First-principles data

In experiments on AgCuS (room-temperature orthorhombic (beta), Cmc21), the band gap is 1.25 eV (powder, 300 K, diffuse reflectance). When AgCuS (copper silver sulfide) (Pnma) is calculated with HSE06, the computed band gap E_g is 1.22 eV. When YFeSi (yttrium iron silicide) (P4/nmm) (spin-unpolarized) is calculated with r²SCAN, the computed band gap E_g is 0.00 eV. When intermetallic Sc₂CrBe₃ (P6₃/mmc) (spin-unpolarized) is calculated with r²SCAN, the computed band gap E_g is 0.00 eV. In experiments on Ag2Ta4O11 (R-3c), the band gap is 3.9 eV (powder). When Ag₂Ta₄O₁₁ (silver tantalum oxide) (C2) is calculated with HSE06, the computed band gap E_g is 3.78 eV. We ran HSE06 on Ba₃Ho₄O₉ (barium holmium oxide) (P6̄) (remark: 4f levels left out) and found that its computed band gap E_g is 4.63 eV. We ran HSE06+D3 on BiAgSeBr₂ (C2/m) and found that its computed band gap E_g is 2.08 eV. We ran HSE06 on Tl₂IBr (Fm3̄m) and found that its computed band gap E_g is 2.33 eV. We ran r2SCAN+U on Cr3O5 (C2/c) and found that its computed band gap E_g is 0.00 eV. When RhVO₄ (rhodium orthovanadate) (P4̄2₁m) is calculated with HSE06, the computed band gap E_g is 1.32 eV. In the lab, URu2Si2 (I4/mmm) shows a band gap of 0 eV (a metal, no gap). When URu2Si2 (I4/mmm) is calculated with r²SCAN, the computed band gap E_g is 0.00 eV. We ran r2SCAN+rVV10 on LiAgCl₂ (lithium silver chloride) (P6₃mc) and found that its computed band gap E_g is 3.22 eV. When TiCa₂GeO₆ (R3) is calculated with HSE06, the computed band gap E_g is 5.04 eV.